GW (G0W0@LDA) run on orthorhombic perovskite barium titanate finished: calculated min. direct gap = 4.170 eV [measured: BaTiO3 (tetragonal, P4mm): smallest direct gap = 3.13 eV (single crystal, 298 K, from k^2 extrapolation, optical absorption edge)]
PBE run on BaPbSn2S4 (C2/m) finished: calculated min. direct gap = 1.106 eV
GW (G0W0@PBE) run on Cd3S2Se (P3m1), -2% (0001) biaxial strain finished: calculated min. direct gap = 1.222 eV
HSE06@PBE run on Na2LiAg2F5 (Imm2) finished: calculated min. direct gap = 3.275 eV
mBJ run on Ag3AsS3 (C2/c), -2% uniaxial strain along [001] finished: calculated min. direct gap = 2.356 eV [measured: unstrained Ag3AsS3 (R3c): smallest direct gap = 2.17 eV (optical absorption)]
HSE06+D3(BJ) run on In7P5As2 (Imm2), ordered Imm2 structure with 43% unlike-atom pairs finished: calculated min. direct gap = 1.124 eV
HSE06@PBE run on InGa2AlO6 (R3), -1.5% uniaxial strain along [1-100] finished: calculated min. direct gap = 4.826 eV
GW (G0W0@PBEsol) run on ordered Ga0.75Al0.25N (P3m1), +1% (0001) biaxial strain finished: calculated min. direct gap = 3.697 eV [measured: Ga0.75Al0.25N (alloy, P63mc): band gap = 3.95 eV (film, 106 nm, 300 K, spectroscopic ellipsometry)]
PBEsol0 run on TiO2(B) (C2/m) finished: calculated min. direct gap = 5.195 eV [measured: TiO2 (anatase, I41/amd): smallest direct gap = 3.98 eV (experiment quoted from earlier work)]
PBEsol run on ScCu3In2O6 (C2/m), +0.8% (001) biaxial strain finished: calculated min. direct gap = 1.105 eV
HSE06@PBE run on WSSe, 2D slab finished: calculated min. direct gap = 2.228 eV
GLLB-SC run on GeSi3 (P2/m), +1% uniaxial strain along [100] finished: calculated min. direct gap = 0.772 eV
optB88-vdW run on P2Se5 (Fdd2), +2.4% biaxial strain in the (100) plane, other dimensions held finished: calculated min. direct gap = 0.288 eV
GW (G0W0@LDA) run on 2H-tungsten diselenide (P63/mmc) (remark: doubtful) finished: calculated min. direct gap = 1.940 eV [measured: smallest direct gap = 1.62 eV (spectroscopic ellipsometry)]
HSE03 run on ordered Sn0.25Si0.25Ge0.5 (P-4m2) (remark: doubtful: the step to a band edge, which was taken from another method's bands, may not hold here) finished: calculated min. direct gap = 0.549 eV
PBEsol run on ordered AlP0.5As0.5 (Pmn21) finished: calculated min. direct gap = 1.566 eV
rev-vdW-DF2 run on 2H-tungsten ditelluride (P63/mmc), -1.5% (0001) biaxial strain finished: calculated min. direct gap = 1.109 eV
r2SCAN run on ordered Mg0.5Cd0.5Te (P3m1), +1.5% [1-100]/[0001] shear strain finished: calculated min. direct gap = 1.749 eV
PBE0@PBE run on ordered Mg0.5Zn0.5SnO3 (R3), +1.5% equibiaxial strain in (0001), other strain components zero finished: calculated min. direct gap = 4.434 eV
HSEsol run on BiTeF (P63mc) finished: calculated min. direct gap = 1.878 eV
GW (G0W0@LDA) run on CaMg2Sb2 (P-3m1), -0.5% uniaxial strain parallel to [11-20] finished: calculated min. direct gap = 1.983 eV
HSE06 run on ordered GaP0.5Sb0.5 (P-4m2) finished: calculated min. direct gap = 0.883 eV
GFN1-xTB (tight binding) run on ordered Si0.5Ge0.5 (Cm), -0.8% (010) biaxial strain finished: calculated min. direct gap = 0.585 eV
PBE+D4 run on ordered K0.5Li0.5Se (P63/mmc) finished: calculated min. direct gap = 0.912 eV
PBE run on cubic hafnium oxide (Fm-3m) finished: calculated min. direct gap = 3.746 eV [measured: HfO2 (phase not stated): smallest direct gap = 5.9 eV]
PBEsol run on SnZrN2 (Ima2) finished: calculated min. direct gap = 1.432 eV
r2SCAN+rVV10 run on ordered Mg0.5Zn0.5S0.5Se0.5 (P3m1) finished: calculated min. direct gap = 2.327 eV
HSE06@PBE run on cubic lead zirconate, starting symmetry: Pmmm finished: calculated min. direct gap = 3.479 eV
HSE06@PBE run on ordered SnCd2Se1.5Te1.5 (P3m1) finished: calculated min. direct gap = 1.024 eV
PBE run on ordered CsPbCl1.5I0.5Br (Pmm2) finished: calculated min. direct gap = 1.626 eV
HSE06@PBE run on ordered In0.25Ga0.5Al0.25P (Pm), uniaxial [001] strain of +2%, laterally clamped finished: calculated min. direct gap = 1.893 eV
HSE06+D3(BJ) run on ordered BiSbSe0.5Te2.5, 2D slab, uniaxial strain of +1.5% parallel to the shortest primitive vector finished: calculated min. direct gap = 1.271 eV